| crystal | symmetry | case | functional | remark | result | measured |
|---|---|---|---|---|---|---|
| orthorhombic CsScSeTe | Pmm2 | - | PBEsol | doubtful | electron effective mass 1.58 m_e | - |
| hexagonal zinc telluride | P6₃mc | - | Stillinger-Weber (force field) | - | volume 28.4 Å³/atom | volume 27.59 Å³/atom (diffraction) |
| rhombohedral CrMn₂₂B₃C₃ | R3m | - | PBE | - | formation energy -0.15 eV/atom | - |
| Ti3Nb3Al2C4 | P3m1 | - | SevenNet-l3i5 (machine-learned potential) | - | elastic constant C44 78.75 GPa; Poisson's ratio (Hill average) 0.293; longitudinal speed of sound in a polycrystal 7.345 km/s; transverse speed of sound in a polycrystal 3.974 km/s; elastic Debye temperature 558.3 K | - |
| wurtzite cadmium(II) selenide | P6₃mc | - | PBE | - | elastic constant C33 73.34 GPa; elastic constant C44 12.72 GPa; Poisson's ratio (Hill average) 0.354; longitudinal speed of sound in a polycrystal 3.483 km/s; transverse speed of sound in a polycrystal 1.657 km/s; elastic Debye temperature 178.9 K | C33 83.6 GPa (hexagonal, single crystal, constant electric field), C44 13.2 GPa, Poisson's ratio 0.37, longitudinal speed of sound 3.86 km/s (300 K), transverse speed of sound 1540 m/s (hexagonal, class 6mm, piezoelectrically stiffened shear mode v4D), Debye temperature 180 K |
| Ti2SiGe | P2/m | -3.6% uniaxial strain along [100], other dimensions held | PET-OMat-S (machine-learned potential) | - | energy relative to the unstrained cell 11.82 meV/atom; uniaxial stress, positive in tension -7.252 GPa | - |
| tetragonal Li₆SiWTe₈ | P4̄2m | under biaxial strain of -0.8% in the (001) plane | PET-MAD-S 1.6 (machine-learned potential) | - | energy relative to the unstrained cell 0.248 meV/atom; mean in-plane stress, positive in tension -0.137 GPa | - |
| Cd6S2SeTe3 | Cm | -2% biaxial strain in the (001) plane | LDA | - | longest distance from S to its first shell of neighbours 2.532 Å; strain normal to the (001) plane 2.388 % | - |
| tetragonal tungstic oxide | P4/nmm | under biaxial strain of -0.75% in the (001) plane | PBEsol | - | lowest optical phonon at the zone centre (negative if imaginary) -117.8 cm⁻¹ | - |
| rhombohedral Ga₂Se₂Te | R3̄m | - | LDA | - | density of states within about 0.2 eV of the Fermi level 0.292 states/eV per atom | - |
| alpha-lithium metagallate | - | - | PBEsol | - | static dielectric constant 15.9 | LiGaO2 (Pna21): static permittivity 8.5 (for longitudinal-wave transducer element) |
| InAl2GaS6 | R3 | +3.6% biaxial strain in the (11-20) plane | LDA | - | hole mass (harmonic mean over directions) 0.597 m_e; energy relative to the unstrained cell 22.42 meV/atom; mean in-plane stress, positive in tension 5.395 GPa | - |
| rhombohedral ordered InSe₀.₅S₀.₅ | R3m | applied [11̄00]–[0001] shear of +3.38% | PBE+D3(BJ) | - | calculated smallest direct gap 0.472 eV | - |
| CSi2 | P-3m1 | +0.75% uniaxial strain along [11-20] | GFN1-xTB (tight binding) | doubtful: it relaxed to a cell whose proportions differ from the given one's by over 8% | volume 14.6 Å³/atom | - |
| rhombohedral ordered Sc₀.₇₅Ga₀.₂₅N | R3̄m | - | PBE | - | elastic constant C13 89.36 GPa; elastic constant C33 410.0 GPa; elastic constant C44 95.15 GPa; Poisson's ratio (Hill average) 0.262; longitudinal speed of sound in a polycrystal 8.465 km/s; transverse speed of sound in a polycrystal 4.807 km/s | - |
| hcp Pt | P63/mmc | - | AM05 | - | density of states within about 0.2 eV of the Fermi level 1.983 states/eV per atom; mean Fermi velocity 3.593 10⁵ m/s | - |